Q: What does vdW-DF-cx give for hexagonal CdS (shear strain of +0.75% between the [0001] and [1-100] directions) (remark: without LO-TO splitting)?
A: The highest phonon wavenumber at q = 0 (without LO–TO splitting) is 295 cm^-1.
Experiment gives CdS (F-43m) a highest zone-centre phonon of 246 cm⁻¹ (film, 4.1 nm, 100 K, in situ resonant Raman).

Task: estimate the vdW-DF-cx result for MnPt8 [I4/mmm, #139] (remark: doubtful: it includes the strain energy of another functional's geometry).
Answer: E_form -0.1 eV/atom

Task: estimate the r2SCAN-L result for ScNaSSe [R3m, #160].
Answer: effective mass of electrons 1.04 m_0

Q: What does HSE06 hybrid DFT give for TiTa2Nb3 [P4/mmm] (-3% uniaxial strain along [110])?
A: The volume per atom is 18 Å³ per atom.